Computed values

GGA-PBE gives a neutral vacancy on the Mo sublattice (V$_\text{Mo}$) in TaMoCo$_{6}$ [P4/mmm, #123] (32-atom host supercell) a mean density of states in a window of roughly ±0.4 eV centred on E$_{F}$ of 1.037 states/eV per atom, a spin polarization near E$_{F}$ of -46.29 % and a max. atomic spin moment m$_{s}$ of 0.993 μB.

GGA-PBE predicts that an ordered Hf$_{0.5}$Ti$_{0.5}$O$_{2}$(001) slab [P2/c, #13] (5.1 Å thick film) has an average nearest-neighbour interatomic distance of 1.925 angstrom, a vertical distance between the film's topmost and bottommost nuclei of 3.590 angstrom and a shortest interatomic distance of 1.811 angstrom.

LAK predicts that the neutral F self-interstitial (F$_\text{i}$) in aluminum trifluoride (AlF$_{3}$) [Pm-3m, #221] (32-atom host supercell) has a total magnetic moment per cell of 1 μB and a max. atomic spin moment m$_{s}$ of 0.743 μB.

r²SCAN+rVV10 gives Sb substituting for Pb (site 2 of 4) in Mg2Pb4S5Se [P3m1] (1 in 12) a calculated max. energy gap near E$_{F}$ of 0.225 eV and a calculated HOMO-LUMO gap of 0.000 eV.

PET-OMat-S (machine-learned potential) gives ordered Si$_{0.5}$Ge$_{0.5}$C$_{7}$ [Imm2, #44] a bulk modulus K of 308 GPa.

LDA gives an ordered Hf$_{0.5}$Zr$_{0.5}$N(001) slab [I4$_{1}$/amd, #141] (9.0 Å thick film) (remark: doubtful: it includes the strain energy of another functional's geometry) a γ$_{surf}$ of 1.91 J/m^2.

HSEsol gives an ordered Mg$_{0.4}$Cd$_{0.2}$Zn$_{0.4}$S(11-20) slab [R3m, #160] (5.9 Å thick film) an E$_{vac}$ − E$_{VBM}$ of 6.72 eV.

GGA-PBE predicts that Pt4Ge3Si3 [P-6m2] has a length of lattice vector a of 4.021 angstrom and a lattice parameter c of 12.37 angstrom.

GGA-PBEsol predicts that an ordered CdBeS$_{1.5}$Te$_{0.5}$(11-20) slab [P3m1, #156] (9.8 Å thick film) has an electron affinity χ of 3.78 eV.

HSEsol gives Pb substituting for Tl in Y3TlZnP4 [P-43m] (1 in 4) (remark: doubtful) a total magnetic moment per cell of 1 μB.

GGA-PBE gives Ca$_{4}$BiSbO [Cmcm, #63] a V/N of 26.5 Å³/atom.

SevenNet-l3i5 (machine-learned potential) gives NbVO$_{5}$ [Pmn2$_{1}$, #31] a lowest Γ-point phonon frequency excluding acoustic modes (imaginary reported as negative) of 19.63 cm-1.

GGA-PBE gives N substituting for O (next to 3 Al and 1 Ga) in beta-GaAlO3 [C2/m] (16.7% N) a total magnetic moment per cell of 1 μB and a max. atomic spin moment m$_{s}$ of 0.471 μB.

r²SCAN+D3(BJ) gives a neutral vacancy on the O sublattice (V$_\text{O}$) in LiCuO [Cmme, #67] (24-atom supercell, referenced to the pure elements) (remark: doubtful: it includes the strain energy of another functional's geometry) a ΔE$_{f}$ of 4.29 eV.

r²SCAN+SOC gives a tetragonal tungsten disilicide(110) slab (11.3 Å thick film) (remark: doubtful: it includes the strain energy of another functional's geometry) a γ$_{surf}$ of 2.39 J/m^2.

MACE-MPA-0 (machine-learned potential) gives TiMoN [I4$_{1}$md, #109] a V/N of 12.2 Å³/atom.

GGA-PBE gives a nanosheet of NbSeTe [P6$_{3}$mc, #186] (3L) (remark: doubtful) a work function of 5.23 eV.

GGA-PBEsol gives the (001) surface of orthorhombic InS [Pnnm] (5.9 Å film) a γ$_{surf}$ of 0.66 J/m^2.

GGA-PBE gives VW$_{2}$Si$_{4}$Ge$_{2}$ [Cm, #8] a V/N of 14.1 Å³/atom.

HSEsol predicts that M'-yttrium tantalate has a calculated max. energy gap near E$_{F}$ of 5.545 eV and a calculated HOMO-LUMO gap of 5.545 eV. In experiments on it, the optical gap is 5.1 eV (at an unstated temperature, from absorption and luminescence, on a powder).

GGA-PBE predicts that a Fe2P-type Pt$_{2}$Ge(10-10) slab (11.9 Å thick film) has an average nearest-neighbour interatomic distance of 2.501 angstrom, a vertical distance between the film's topmost and bottommost nuclei of 10.13 angstrom and a shortest interatomic distance of 2.392 angstrom.

MACE-MPA-0+D3(BJ) (machine-learned potential) predicts that a neutral vacancy on the O sublattice (V$_\text{O}$) (site 3 of 4) in ordered Ba$_{0.5}$Sr$_{0.5}$TiO$_{3}$ [P4mm, #99] (30-atom supercell, referenced to the pure elements) has a ΔE$_{f}$ of 5.23 eV.

PBE+D3(BJ) gives a nanosheet of paraguanajuatite (bismuth triselenide) (thickness 1 layer) an electron affinity χ of 5.00 eV.

PET-OMat-S (machine-learned potential) gives the (11-20) surface of ZnFeTe2 [P-3m1] (10.4 Å film) a γ$_{surf}$ of 0.35 J/m^2.